Computed values

Task: estimate the r2SCAN meta-GGA result for Cd substituting for Ta in TaPd2 in Immm (1 in 9).
Answer: lattice constant a 2.936 Å, lattice constant b 3.768 Å, lattice constant c 8.484 Å, mean distance from the doped site to its 12 nearest neighbours 2.834 Å and change in volume per atom 0.732 %

Q: What does rVV10 give for a substitutional Se impurity at the Te site (site 1 of 3) in Sn₅Te₆ in No. 12 (1 in 18)?
A: The lattice constant a is 7.675 Å, the lattice constant b is 4.433 Å, the lattice constant c is 21.80 Å, the mean distance from the doped site to its 6 nearest neighbours is 3.156 Å and the change in volume per atom is -0.871 %.

Task: estimate the r2SCAN meta-GGA result for Au₂Cu in No. 139.
Answer: lattice constant a 2.838 Å, lattice constant c 11.59 Å, density 16.27 g/cm³, mean distance to the nearest neighbour 2.689 Å and shortest distance between two atoms 2.689 Å

Q: What does r2SCAN meta-GGA give for AuZn₅ in No. 11?
A: The lattice constant a is 3.918 Å, the lattice constant b is 7.996 Å, the lattice constant c is 5.738 Å, the density is 9.739 g/cm³, the mean distance to the nearest neighbour is 2.627 Å and the β of the conventional cell is 96.27 °.

Task: estimate the HSE06 hybrid DFT result for magnesium sesquicarbide (Mg₂C₃) in No. 12.
Answer: lattice constant a 4.783 Å, lattice constant b 4.666 Å and lattice constant c 5.008 Å
As measured, Mg2C3 (C2/m) has a = 4.831, b = 4.7 Å (synchrotron powder X-ray diffraction, on the paper's own axes).

Task: estimate the DFT (PBEsol) result for a substitutional Ti impurity at the Sc site (next to 3 In, 3 Sb and 2 Sc) in Sc₁₀In₃Sb₃ in No. 189 (1 in 20).
Answer: lattice constant a 8.330 Å, lattice constant c 5.943 Å, mean distance from the doped site to its 8 nearest neighbours 2.915 Å and change in volume per atom -1.096 %

Q: What does r2SCAN meta-GGA give for a substitutional Si impurity at the Sb site (site 3 of 5) in In₃Ga₃PSb₅ in No. 6 (10% Si)?
A: The lattice constant a is 7.617 Å, the lattice constant b is 4.329 Å, the lattice constant c is 10.79 Å, the mean distance from the doped site to its 4 nearest neighbours is 2.554 Å and the change in volume per atom is -2.331 %.

Q: What does r2SCAN meta-GGA give for PdNi₃GeSi₃ in No. 6?
A: The lattice constant a is 5.309 Å, the lattice constant b is 3.377 Å and the lattice constant c is 5.801 Å.

Task: estimate the r2SCAN meta-GGA result for a substitutional Se impurity at the As site (site 7 of 8) in Ga₇AlAs₈ in No. 156 (12.5% Se).
Answer: lattice constant a 4.044 Å, lattice constant c 26.22 Å, mean distance from the doped site to its 4 nearest neighbours 2.505 Å and change in volume per atom 1.960 %

Task: estimate the r2SCAN+D3(BJ) result for silver tricyanomethanide (AgC₄N₃) in No. 46.
Answer: lattice constant a 7.853 Å and lattice constant c 6.375 Å
Experimentally, it has a = 8.008, b = 10.072, c = 6.228 Å (single crystal, 250 K, single-crystal X-ray diffraction, on the paper's own axes).

Task: estimate the r2SCAN meta-GGA result for a substitutional Zr impurity at the Y site (14-fold site) in Y₅Zn₂Bi in No. 140 (1 in 20).
Answer: lattice constant a 8.129 Å, lattice constant c 12.84 Å, mean distance from the doped site to its 14 nearest neighbours 3.354 Å and change in volume per atom -1.170 %

Q: What does r2SCAN meta-GGA give for GaBAs₂ in No. 156?
A: The lattice constant a is 3.677 Å and the lattice constant c is 6.174 Å.

Task: estimate the r2SCAN meta-GGA result for a substitutional S impurity at the O site (site 2 of 2) in NaBaTa₂O₆ in No. 12 (1 in 18).
Answer: lattice constant a 7.985 Å, lattice constant b 8.356 Å, lattice constant c 4.023 Å, mean distance from the doped site to its 2 nearest neighbours 2.320 Å and change in volume per atom 3.018 %

Task: estimate the r2SCAN meta-GGA result for LaPtBN in No. 129.
Answer: lattice constant a 3.837 Å, lattice constant c 7.868 Å, density 10.29 g/cm³, mean distance to the nearest neighbour 1.926 Å and shortest distance between two atoms 1.439 Å
Experimentally, LaPtBN (P4/nmm) has a = 3.824 Å.

Task: estimate the r2SCAN meta-GGA result for a substitutional Ag impurity at the Rh site (12-fold site) in Rh₃Al in No. 127 (1 in 24).
Answer: lattice constant a 5.209 Å, lattice constant c 4.062 Å, mean distance from the doped site to its 12 nearest neighbours 2.755 Å and change in volume per atom 0.769 %

Task: estimate the DFT (PBEsol) result for a substitutional Cu impurity at the Pt site (site 1 of 2) in RhPt₃ in No. 123 (under +2.4% of biaxial strain in the (001) plane, 1 in 24).
Answer: lattice constant a 3.977 Å, lattice constant c 3.748 Å, mean distance from the doped site to its 12 nearest neighbours 2.728 Å and change in volume per atom -0.524 %